We ran MACE-MPA-0 (machine-learned potential) on Ag5CuSn2 (Pmm2) (-0.75% uniaxial strain along [100]) and found that its strain energy Es is 0.170 meV/atom and its tension-positive uniaxial stress is -0.398 GPa.

We ran GGA-PBEsol on Bi1 Pd2 Y5 (I4/mcm, No. 140) and found that its D_calc is 7.100 g/cm³, its average distance from each atom to its closest neighbor is 2.998 Å, its a-axis lattice constant is 7.733 Å, its c is 13.55 Å and its Pd-site bond length averaged over the 9 nearest neighbours is 2.969 Å.

In the lab, unstrained ZrTiO4 (alloy, Pbcn) shows a band gap of 3.65 eV (diffuse reflectance at room temperature). We ran GGA-PBEsol on ZrTiO4 (I-4m2) (-3% biaxial strain in the (001) plane) and found that its calculated energy gap is 2.6 eV.

We ran GGA-PBEsol on HfVS4 (I-4m2) (at 5 GPa) and found that its a-axis lattice constant is 4.802 Å, its c is 9.219 Å, its D_calc is 5.587 g/cm³, its average distance from each atom to its closest neighbor is 2.380 Å and its V-site bond length averaged over the 6 nearest neighbours is 2.389 Å.

When C11b NbSi2 ((001)-plane biaxial strain: +1%) is calculated with GGA-PBE, the lowest optical phonon frequency at Γ (imaginary shown as negative) is 258.5 cm^-1.

We ran PBE+D3(BJ) on Al1 Se4 Ta1 (P-6m2, No. 187) (remark: doubtful) and found that its density of states within about 0.4 eV of the Fermi energy is 0.687 states/eV per atom.

We ran GGA-PBEsol on ordered W0.5Mo0.5N (P-3m1, No. 164) and found that its density of states within about 0.2 eV of the Fermi energy is 0.448 states/eV per atom and its mean Fermi speed is 7.255 10⁵ m/s.

We ran r²SCAN on Mo1 S4 Zr1 (P-6m2, No. 187) (+1.5% axial strain along [11-20] at fixed cross-section) (remark: doubtful) and found that its density of states within about 0.2 eV of the Fermi energy is 0.140 states/eV per atom.